Computed values

Compound & Space group & System & expt. & Theory & Remark & Result \\
\hline
C54 TiGe2 & Fddd & uniaxial [100] strain of +1% & unstrained TiGe2 (Fddd): volume = 15.97 Å³/atom (diffraction) & DFT-r2SCAN & - & volume 15.9 A^3/atom \\
Ag3Zn6Ga2BO12 & I222 & - & - & DFT-r2SCAN & - & calculated bandgap 0.48 eV \\
Sc2H2IBr3 & P3m1 & - & - & rev-vdW-DF2 & - & E_f -1.48 eV atom⁻¹ \\
Ga5P2As3 & I-4m2 & constrained to the In5P2As3 lattice & unstrained GaAs0.6P0.4 (alloy, F-43m): band gap = 1.91 eV (300 K) & B3PW91 & doubtful: the run may have ended in a false, metastable or unconverged electronic or spin state & calculated lowest direct bandgap 0.420 eV \\
intermetallic Ta2Au & C2/m & - & - & DFT-r2SCAN & - & B_0 196 GPa \\
Hf3PN & Cmcm & - & - & DFT-r2SCAN & - & volume 15.4 A^3/atom \\
In2SbAs & P-4m2 & uniaxial [110] strain of -0.5% & - & DFT (LDA) & - & volume 30.6 A^3/atom \\
intermetallic TaCu5 & P-62m & - & - & MACE-MPA-0 (machine-learned potential) & - & Debye temperature (elastic) 326.6 K \\